Task: estimate the DFT-PBEsol result for MgCu2Ga (P4/mmm, tetragonal).
Answer: lowest zone-center optical phonon frequency (negative if imaginary) 87.99 cm⁻¹

Q: What does DFT-HSE06 give for marcasite-type ruthenium diarsenide (uniaxial ε_[001] = +3%, ε_⊥ = 0)?
A: The calculated band-gap energy is 0.89 eV.
In experiments on unstrained RuAs2 (Pnnm), the band gap is 0.69 eV (powder, temperature-dependent resistivity).

Q: What does DFT-r2SCAN give for Ti2Ag (I4/mmm, tetragonal) (uniaxial ε_[100] = +2%, ε_⊥ = 0)?
A: The DOS within ~0.2 eV of E_F is 0.572 states/eV per atom, the mean Fermi speed is 3.741 10⁵ m/s, the strain energy per atom is 4.289 meV/atom and the uniaxial stress (tension positive) is 3.996 GPa.

Q: What does DFT-r2SCAN give for Cd2MgSe2Te (Immm, orthorhombic) (remark: without LO-TO splitting)?
A: The maximum zone-center phonon frequency (no LO-TO splitting) is 207 cm⁻¹.

Task: estimate the DFT-HSE06 result for KAu2PSe4 (I222, orthorhombic).
Answer: average volume per atom 29.7 Å³/atom

Q: What does DFT-r2SCAN give for AgCNS (Pnnm, orthorhombic)?
A: The average volume per atom is 20.2 Å³/atom.
As measured, AgCNS (Pnnm) has a volume of 20.16 Å³/atom (diffraction).

Q: What does DFT-PBEsol give for NbZr2TiN4 (Pmm2, orthorhombic)?
A: The E_form is -1.72 eV per atom.

Task: estimate the rev-vdW-DF2 result for indium bismuthide (InBi) (P4/nmm, tetragonal).
Answer: average volume per atom 31.5 Å³/atom
In the lab, it shows a volume of 29.88 Å³/atom (diffraction).

Q: What does r2SCAN0+SOC give for silver selenate (Ag2SeO4) (Fddd, orthorhombic)?
A: The calculated band-gap energy is 3.01 eV.

Q: What does DFT-PBEsol give for MgMnO3 (R-3, rhombohedral) (remark: not the ground state; without LO-TO splitting)?
A: The maximum zone-center phonon frequency (no LO-TO splitting) is 679 cm⁻¹.

Q: What does DFT-HSE06 give for cadmium diarsenide (CdAs2) (I4_122, tetragonal) (remark: without LO-TO splitting)?
A: The maximum zone-center phonon frequency (no LO-TO splitting) is 265 cm⁻¹.

Q: What does DFT-r2SCAN give for Ag4Zn2Si2Se3S5 (P1, triclinic)?
A: The lattice parameter a is 6.503 angstrom, the b is 6.736 angstrom, the c-axis length is 8.063 angstrom, the ρ is 4.776 g/cm^3, the mean nearest-neighbour (NN) spacing is 2.289 angstrom and the minimum first-shell distance around Ag is 2.512 angstrom.

Task: estimate the BEEF-vdW result for IrRhAl2 (Cmme, orthorhombic).
Answer: lowest zone-center optical phonon frequency (negative if imaginary) 23.34 cm⁻¹

Q: What does PBEsol+D3(BJ) give for AgAuCuSbSe4 (P222, orthorhombic)?
A: The average volume per atom is 20.6 Å³/atom.

Task: estimate the DFT-HSE06 result for Hf3ZrSe8 (P2/m).
Answer: ρ 6.928 g/cm^3, mean nearest-neighbour (NN) spacing 2.625 angstrom, lattice parameter a 6.589 angstrom, b 3.804 angstrom, c-axis length 12.03 angstrom and ∠(a, c) of the conventional cell 90.01 °

Task: estimate the MS2 result for beta-cristobalite silica (I-42d, tetragonal) (under +3.6% shear between [110] and [001]).
Answer: strain energy per atom 1.501 meV/atom and shear component of the stress tensor 0.863 GPa